formula	space group	case	functional	remark	result	experimental value
ZrVSb	-	(100) slab, approximately 8 Å thick, indexed in the ordered unit cell, with P on the outermost Sb sites	DFT (r2SCAN)	doubtful: the cells may be in different spin or electronic states, so their differences needn't come from the stated change	magnetic moment 0.28 μB/atom	-
AuCoS2	P6_3/mmc	rhodium incorporated on the cobalt sublattice (RhCo), sublattice concentration 1/8	DFT (r2SCAN)	-	substitution energy -0.07 eV	-
KSrBr3	R-3	selenium incorporated on the bromine sublattice (SeBr), 16.7% Se doping	hybrid DFT (HSE06)	-	calculated widest gap near the Fermi level 2.841 eV; calculated gap between filled and empty levels 1.861 eV; net spin moment of the cell 1 μB	-
MgC2	P42/mnm	Ag substituting for Mg, 1 in 16	DFT (LDA)	doubtful: it includes the strain energy of another functional's geometry	substitution energy 3.65 eV	-
TlFeBr3(010) surface	Pnma	slab thickness = 3.8 Å	DFT (r2SCAN)	-	largest spin moment on one atom 3.522 μB	-
HfNbMo2N4	P3m1	-	HSE03	-	density of states within about 0.4 eV of the Fermi level 0.433 states/eV per atom	-
cubic SrTiO3	Pm-3m	Rh substituting for Sr, 1 in 8	MACE-MPA-0 (machine-learned potential)	doubtful: the cell's symmetry or starting geometry may have kept it from a lower structure	substitution energy 8.53 eV	-
RbSnCl2I	P2_1/m	-	DFT (r2SCAN)	-	shortest distance between two atoms 2.489 Å	-
Ba2CoN2(010) surface	C2/m	slab thickness = 5.6 Å	DFT-PBEsol	-	mean distance to the nearest neighbour 2.085 Å; distance between the film's outermost nuclei 3.080 Å; shortest distance between two atoms 1.775 Å	-
Ca4Sb2N	-	(100) slab, approximately 10 Å thick, indexed in the ordered unit cell, with Sr on the outermost Ca sites	DFT (r2SCAN)	-	work function 3.96 eV	-
BaRu4Sb12	Im-3	osmium incorporated on the ruthenium sublattice (OsRu), sublattice concentration 1/8	hybrid DFT (HSE06)	-	density of states within about 0.4 eV of the Fermi level 0.498 states/eV per atom	-
InSbS2Se	P21/m	sheet, 2 layers	TM	-	calculated smallest direct gap 1.620 eV	-
defect chalcopyrite CdAl2Se4	I-4	Ga substituting for Al (site 1 of 2), 1 in 10	HSE06@PBE	-	calculated widest gap near the Fermi level 2.913 eV; calculated gap between filled and empty levels 2.913 eV	undoped CdAl2Se4 (I-4): band gap = 3.08 eV (13 K, optical energy gap)
RuCoNi2Si8	I4/mmm	neutral antisite nickel on the silicon sublattice (NiSi) (site 2 of 2), 24-atom supercell, referenced to the pure elements	MACE-MPA-0 (machine-learned potential)	-	formation energy 0.23 eV	-
Sn4SbP2	R-3m	-	WC	-	calculated band gap 0.00 eV	-
CsAgBr2(100) surface	P4/nmm	slab thickness = 10.4 Å	PBEsol+D3(BJ)	-	ionization potential 5.37 eV	-
SnSi3Ge4C8	Fmm2	-	GW (G0W0 from PBE)	-	calculated band gap 2.19 eV	-
MgSc2Ir	Fm-3m	manganese incorporated on the scandium sublattice (MnSc), sublattice concentration 1/16	DFT (r2SCAN)	-	density of states within about 0.4 eV of the Fermi level 0.651 states/eV per atom; spin polarisation near the Fermi level 3.29 %; net spin moment of the cell 4.176 μB; largest spin moment on one atom 4.127 μB	-
At	-	Te substituting for At in a sheet, 1 in 32	DFT (r2SCAN)	-	calculated widest gap near the Fermi level 0.602 eV; calculated gap between filled and empty levels 0.268 eV	-
Au7CuIn2Sb2	C2/m	neutral Cu interstitial, 24-atom cell	DFT-PBEsol	doubtful: the cells may differ in a second way, such as a distortion that only some of them made, so their differences needn't come from the stated change	largest shift of a host atom 1.442 Å	-
Pd7GaAs2	I4/mmm	lead incorporated on the gallium sublattice (PbGa), sublattice concentration 1/5	DFT-PBEsol	-	substitution energy 1.01 eV	-
WPt3	Pmmn	(100) surface, 6.8 Å film	DFT (r2SCAN)	-	surface energy 2.05 J/m2	-
SrNi2F6	P-31m	-	DFT-PBEsol	-	formation energy -2.40 eV/atom	-
Sb3AsAg4Se8	R-3m	-	PET-OMat-S (machine-learned potential)	-	bulk modulus 58 GPa	-
Nb2Pt3S6Se4	P3m1	neutral Pt-on-S antisite (site 3 of 6), 45-atom cell, from the pure elements	SevenNet-0 (machine-learned potential)	doubtful: it includes the strain energy of another functional's geometry	formation energy 0.76 eV	-
MgTi5Ni6	C2/m	-	DFT-PBEsol	-	density of states within about 0.4 eV of the Fermi level 1.051 states/eV per atom	-
MgAc2O4	I4/mmm	-	DFT (r2SCAN)	-	hole mass (harmonic mean over directions) 1.475 m_e	-
AgSn2Se3	Immm	(010) surface, 5.7 Å film	r²SCAN-L	doubtful	density of states within about 0.2 eV of the Fermi level 0.442 states/eV per atom	-
InGaAl2N3P	Cm	-	DFT-PBEsol	-	energy of mixing from Ga2Al2N3P and In2Al2N3P in the Cmm2 structure 12.52 meV/atom	-
kesterite copper zinc tin selenide	I-4	-	hybrid DFT (HSE06)	-	calculated gap between filled and empty levels 0.797 eV	-
Ti10Sn7	P-31m	scandium incorporated on the titanium sublattice (ScTi) (14-fold site), sublattice concentration 1/20	DFT (r2SCAN)	-	substitution energy -0.10 eV	-
TiAlN(100) surface	I-4m2	slab thickness = 8.3 Å	optB86b-vdW	-	density of states within about 0.2 eV of the Fermi level 0.641 states/eV per atom	-